DFT results

zinc-blende cadmium telluride, under uniaxial strain of +1% in the [001] direction; r2SCAN meta-GGA; volume 35 Å³ per atom; vs experiment: unstrained CdTe (F-43m): volume 34.01 Å³/atom (diffraction)